Within DFT-PBE, InScNP (space group P3m1) ((0001) biaxial strain, ε = +2.25%) is found to have a volume of 20.4 Å³ per atom. Within PET-OMat-S (machine-learned potential), MgZn<sub>3</sub>S<sub>4</sub> (space group P3m1) ((0001) biaxial strain, ε = -0.75%) is found to have a volume of 20.7 Å³ per atom. Within PET-OMat-S (machine-learned potential), FeCo<sub>2</sub> (space group P-6m2) is found to have a volume of 10.0 Å³ per atom. MnFeCo<sub>3</sub>Ni<sub>3</sub> (space group P-4m2) ((001) biaxial strain, ε = -2%) was studied in SevenNet-l3i5 (machine-learned potential), where its volume equals 10.8 Å³ per atom. Si<sub>3</sub>Ge<sub>3</sub>N<sub>8</sub> (space group Pm) was studied in DFT-PBE, where its volume equals 11.6 Å³ per atom. YTaO<sub>4</sub> (space group P2<sub>1</sub>/c) was studied in DFT-r2SCAN, where its volume equals 13.1 Å³ per atom. Experiment gives YTaO4 (P2/c) a volume of 12.21 Å³/atom (diffraction). Within PET-OMat-S (machine-learned potential), Mn<sub>2</sub>ZnAl (space group P4/mmm) (-1.6% [001] uniaxial strain) is found to have a volume of 13.3 Å³ per atom. Within PET-OMAD-S (machine-learned potential), YScGaN<sub>3</sub> (space group Cm) ((001) biaxial strain, ε = -2%) is found to have a volume of 11.5 Å³ per atom.